## Bi1 Cd1 Li1 (F-43m, no. 216)
r²SCAN results
bulk modulus K: 37 GPa

## O4 Ti1 W1 (P21/c, no. 14)
MACE-MPA-0 (machine-learned potential) results
bulk modulus K: 171 GPa

## NbMo2Si6 (C2/m)
PET-MAD-S 1.6 (machine-learned potential) results
bulk modulus K: 173 GPa

## tantalum monophosphide (P-6m2, no. 187), on the lattice of MoP
PBEsol results
bulk modulus K: 312 GPa
expt.: unstrained TaP (I41md): bulk modulus = 225 GPa (synchrotron XRD in a diamond anvil cell)